Computed values

## monoclinic CdHfO3 (cadmium hafnate) (Cm)
B3LYP results
calculated E_gap: 3.92 eV

## cubic Co (cobalt) (Fd-3m)
MEAM (force field) results
lowest optical phonon frequency at Γ (imaginary shown as negative): 75.07 cm^-1

## trigonal AgIn (P3m1), uniaxial strain ε = +1.6% along [0001]
LDA results
remark: doubtful
near-Fermi-level density of states (DOS, window half-width ≈ 0.2 eV): 0.337 states/eV per atom

## rhombohedral O6TeW (R-3), (0001) in-plane biaxial strain of +1%
PBE results
lowest optical phonon frequency at Γ (imaginary shown as negative): 153.5 cm^-1
average high-frequency dielectric constant: 6.032
directionally averaged long-wavelength refractive index: 2.456
signed birefringence (n_ε − n_ω): 0.049

## rhombohedral Fe2MgScY4 (R-3m), lattice fixed to that of MgY4ScOs2
PBE results
near-Fermi-level density of states (DOS, window half-width ≈ 0.2 eV): 1.508 states/eV per atom
spin polarization around the Fermi energy: -46.05 %
maximum spin magnetic moment on a single atom: 1.909 μB

## trigonal MoS3TeW (P3m1)
PBE+D3(BJ) results
remark: without LO-TO splitting
highest phonon wavenumber at q = 0 (without LO–TO splitting): 451 cm^-1

## Fe4P (Pm-3m)
PBEsol results
theoretical density: 6.205 g/cm³
⟨d_NN⟩: 2.211 Å
lattice parameter a: 4.083 Å
average P-site bond length (6 nearest neighbors): 2.042 Å
measured: Fe4P (amorphous): density = 7.13 g/cm³

## monoclinic Cd4Mn2Se3Te3 (Pm)
PBE results
maximum spin magnetic moment on a single atom: 4.313 μB

## monoclinic Al6N5P (Cm)
MACE-MPA-0 (machine-learned potential) results
lowest optical phonon frequency at Γ (imaginary shown as negative): 141.7 cm^-1

## rhombohedral S4SeZn5 (R3m)
MACE-MPA-0 (machine-learned potential) results
C44: 25.69 GPa

## trigonal AlCu2GaO4 (P-3m1)
LDA results
cell volume per atom: 10.2 Å³ per atom

## InGa2AlO6 (Cm)
PBE+D3 results
cell volume per atom: 11.4 Å³ per atom

## zinc-blende aluminum phosphide
GFN1-xTB (tight binding) results
cell volume per atom: 21.5 Å³ per atom

## hexagonal Ga6N5P (P-6m2)
PBE+D3(BJ) results
theoretical density: 4.251 g/cm³
⟨d_NN⟩: 1.936 Å
lattice parameter a: 3.354 Å
lattice constant c: 20.83 Å
average Ga-site bond length (3 nearest neighbors): 1.936 Å

## RuCoNi2Ge4 (Pm), -1.5% biaxial strain in the (001) plane
PBEsol results
near-Fermi-level density of states (DOS, window half-width ≈ 0.4 eV): 0.411 states/eV per atom
energy relative to the unstrained structure: 5.897 meV atom⁻¹
mean in-plane stress (negative in compression): -4.825 GPa

## PdPtSi (P-62m)
PBE results
cell volume per atom: 14.7 Å³ per atom

## W4SSe7 (P3m1)
LDA results
calculated E_g (direct): 1.132 eV

## cubic CdSe4Y2 (Fd-3m), pressurized to 1.5 GPa
LDA results
cell volume per atom: 26.4 Å³ per atom

## monoclinic AuBr3Na (C2/m)
HSE06 results
calculated E_g (direct): 0.847 eV

## trigonal RbFeMo2O8 (rubidium iron molybdate) (P-3m1), uniaxial strain ε = -3% along [1-100]
LDA results
maximum spin magnetic moment on a single atom: 0.892 μB
energy relative to the unstrained structure: 2.070 meV atom⁻¹
σ_uniaxial (tensile > 0): 0.210 GPa
measured: unstrained RbFeMo2O8 (P-3): ordered moment = 3.9 μB (for Fe)

## Al2Ga4P3As3 (P1), -2% uniaxial strain along [010]
r2SCAN+D3(BJ)-ATM results
hole conductivity effective mass (directional harmonic mean): 0.233 m₀
energy relative to the unstrained structure: 3.729 meV atom⁻¹
σ_uniaxial (tensile > 0): -2.737 GPa

## rhombohedral FeMn3Si4 (R3), +3% [1-100]/[0001] shear strain
PBEsol results
calculated E_gap: 0.00 eV

## orthorhombic BiO4Se2Y3 (Amm2), (010) in-plane biaxial strain of -1%
PBEsol results
hole conductivity effective mass (directional harmonic mean): 0.593 m₀
energy relative to the unstrained structure: 2.141 meV atom⁻¹
mean in-plane stress (negative in compression): -1.853 GPa

## AlGaTe2, 2D sheet, +0.8% equibiaxial in-plane strain
PBE+D3(BJ) results
remark: doubtful
electron affinity χ: 3.57 eV

## trigonal Bi2Pb2Se5 (P-3m1)
rev-vdW-DF2 results
cell volume per atom: 29.1 Å³ per atom

## monoclinic PdPtSe4 (P21/c)
LDA (VWN) results
remark: doubtful: the gap is so narrow that the bands may be crossed or inverted
calculated E_g (direct): 0.461 eV

## monoclinic In5N6Y (C2/m)
PET-OMat-S (machine-learned potential) results
bulk modulus: 165 GPa

## anatase hafnium oxide, (001) in-plane biaxial strain of +1%
MACE-MPA-0+D3(BJ) (machine-learned potential) results
cell volume per atom: 14.2 Å³ per atom
measured: unstrained HfO2 (P21/c): volume = 11.53 Å³/atom (diffraction)

## tetragonal Ge2NiPd2Si (P-4m2), (001) in-plane biaxial strain of -2.4%
PBEsol results
perpendicular strain ε_⊥ along the (001) normal: 2.754 %

## rhombohedral Al2AsP (R-3m)
MACE-MPA-0 (machine-learned potential) results
cell volume per atom: 17.2 Å³ per atom

## monoclinic TiSiO4 (titanium orthosilicate) (C2)
PBEsol results
lattice parameter a: 5.593 Å
b lattice parameter: 9.686 Å
lattice constant c: 9.082 Å
theoretical density: 1.889 g/cm³
⟨d_NN⟩: 1.665 Å
conventional unit-cell parameter β: 90.00 °

## trigonal S3SeW2 (P3m1), uniaxial strain ε = +2% along [11-20]
PBE+D3(BJ) results
lattice parameter a: 3.190 Å
lattice constant c: 12.26 Å
theoretical density: 8.244 g/cm³
⟨d_NN⟩: 2.425 Å
minimum first-shell coordination distance d_min of S: 2.401 Å
maximum first-shell bond length around sulfur: 2.425 Å